Computed values

According to r2SCAN, from the optical spectrum, YPdGa (Pnma) has an ω$_p$,intra of 3.78 eV.
At the r2SCAN+rVV10, from the optical spectrum level, Mn$_5$C$_2$ (No. 15) shows an ω$_p$,intra of 2.05 eV.
At the r2SCAN, from the optical spectrum level, NaZn2Al4 (Cmmm) shows an ω$_p$,intra of 7.00 eV.
According to r2SCAN+rVV10, from the optical spectrum, ZnThGe$_2$ (No. 139) has an ω$_p$,intra of 2.79 eV.
At the PBEsol, from the optical spectrum level, Pd$_2$MgCa$_2$ (No. 71) (wavelength: 633, thickness: 10) shows an ω$_p$,intra of 4.98 eV.
According to r2SCAN, from the optical spectrum, In$_3$Pd$_2$Ba (No. 63) has an ω$_p$,intra of 3.64 eV.
At the r2SCAN, from the optical spectrum level, Ga$_9$Rh$_3$Sm$_2$ (No. 63) shows an ω$_p$,intra of 3.26 eV.
At the r2SCAN+rVV10, from the optical spectrum level, Ca$_4$TlO$_5$ (No. 87) shows an ω$_p$,intra of 2.21 eV.
At the r2SCAN+rVV10, from the optical spectrum level, In$_2$Bi$_2$Se$_5$ (No. 164) shows an ω$_p$,intra of 1.52 eV.
According to r2SCAN+rVV10, from the optical spectrum, In$_2$La$_5$ (No. 72) has an ω$_p$,intra of 2.36 eV.
At the r2SCAN+rVV10, from the optical spectrum level, copper disulphide (No. 58) shows an ω$_p$,intra of 5.03 eV.
At the r2SCAN, from the optical spectrum level, CuAl2-type iron distannide shows an ω$_p$,intra of 2.81 eV.
At the r2SCAN, from the optical spectrum level, 2H-tantalum disulphide (wavelength: 500, thickness: 10) shows an ω$_p$,intra of 3.00 eV. Experiment gives it a plasma energy of 2.98 eV (roughly, in the basal plane, from the integrated optical conductivity, on a single crystal).
According to r2SCAN+rVV10, from the optical spectrum, NiHfY (No. 129) has an ω$_p$,intra of 3.31 eV.
At the r2SCAN, from the optical spectrum level, Al$_2$Ti$_6$C (No. 164) shows an ω$_p$,intra of 1.93 eV.
According to r2SCAN+rVV10, from the optical spectrum, Ti$_4$CN (No. 74) has an ω$_p$,intra of 2.89 eV.
At the r2SCAN, from the optical spectrum level, δ-Ni$_3$Nb shows an ω$_p$,intra of 3.50 eV.
At the r2SCAN, from the optical spectrum level, Mg3PtAl3Ge2 (P-62m) shows an ω$_p$,intra of 4.34 eV.
At the r2SCAN, from the optical spectrum level, KBa2Nb3O9 (P-3m1) shows an ω$_p$,intra of 3.81 eV.
At the r2SCAN, from the optical spectrum level, Y4Ni3Al16 (P4/mmm) shows an ω$_p$,intra of 3.20 eV.
According to r2SCAN, from the optical spectrum, In11Se16 (P-4m2) has an ω$_p$,intra of 1.88 eV.
At the r2SCAN+rVV10, from the optical spectrum level, ZnNd$_4$Te$_3$ (No. 65) shows an ω$_p$,intra of 2.33 eV.
According to r2SCAN, from the optical spectrum, La$_2$N (No. 166) (wavelength: 633, thickness: 10) has an ω$_p$,intra of 3.66 eV.
At the r2SCAN, from the optical spectrum level, Co$_3$FeNb$_2$ (No. 194) shows an ω$_p$,intra of 1.96 eV.
At the r2SCAN, from the optical spectrum level, VTiGeC (No. 164) shows an ω$_p$,intra of 4.00 eV.
According to r2SCAN, from the optical spectrum, Pd5Al2 (Ibam) has an ω$_p$,intra of 4.61 eV.
At the r2SCAN, from the optical spectrum level, Ni$_2$Dy$_6$Si (No. 71) shows an ω$_p$,intra of 2.08 eV.
According to r2SCAN+D4, from the optical spectrum, BiSc3Te2 (R-3m) has an ω$_p$,intra of 2.93 eV.
At the r2SCAN, from the optical spectrum level, HgSbP (No. 160) shows an ω$_p$,intra of 1.88 eV.
According to r2SCAN, from the optical spectrum, L21 GaTiFe$_2$ has an ω$_p$,intra of 4.17 eV.
According to r2SCAN, from the optical spectrum, V$_2$NbO$_7$ (No. 205) has an ω$_p$,intra of 1.77 eV.
At the r2SCAN, from the optical spectrum level, zirconium monosulfide (No. 129) (wavelength: 930, thickness: 10) shows an ω$_p$,intra of 5.85 eV.